trigonal Al2B2N2AsP (No. 156), 1:1 superlattice / PBEsol / atomic volume: 11.9 Å³ per atom
trigonal TlYAuAgO4 (No. 156), 1:1 superlattice / PBEsol / atomic volume: 16.2 Å³ per atom
monoclinic indium gallium aluminum phosphide InGa2AlP4 (No. 6) / GFN1-xTB (tight binding) / atomic volume: 22.9 Å³ per atom
orthorhombic iron boride FeB (No. 62) / MACE-MPA-0 (machine-learned potential) / atomic volume: 7.8 Å³ per atom; vs measured: volume = 8.23 Å³/atom (300 K, diffraction)
hexagonal tantalum niobium carbide TaNbC2 (No. 187) / PBE / atomic volume: 11.6 Å³ per atom
hexagonal NiSe (No. 194) / PBE / atomic volume: 15.5 Å³ per atom; vs measured: volume = 15.51 Å³/atom (diffraction)
cubic intermetallic Ni2AgSn (No. 225) / PBEsol / atomic volume: 14.1 Å³ per atom
NiPd (P-3m1), 2 + 2 superlattice / PET-OMat-S (machine-learned potential) / atomic volume: 13.3 Å³ per atom
trigonal scandium indium oxide ScInO3 (No. 156), 1:1 superlattice / PBEsol / atomic volume: 11.7 Å³ per atom
MnFeCo2 (Immm) / PBE / atomic volume: 11.6 Å³ per atom
orthorhombic SiGe (No. 51), 4:4 superlattice / PET-OMat-S (machine-learned potential) / atomic volume: 22.0 Å³ per atom
cubic TiSrO3 / CHGNet 0.3.0 (machine-learned potential) / atomic volume: 12.3 Å³ per atom; vs measured: volume = 11.91 Å³/atom (diffraction)
Pd (Fm-3m) / LDA / atomic volume: 14.2 Å³ per atom; vs measured: volume = 14.71 Å³/atom (diffraction)
CuAu-ordered Ga2AsSb (P-4m2) / PBE / atomic volume: 26.8 Å³ per atom
orthorhombic MoGeSi (No. 65) / PBEsol / atomic volume: 14.4 Å³ per atom
CsRbSe (P4/nmm), 1 + 1 superlattice / r2SCAN / atomic volume: 46.7 Å³ per atom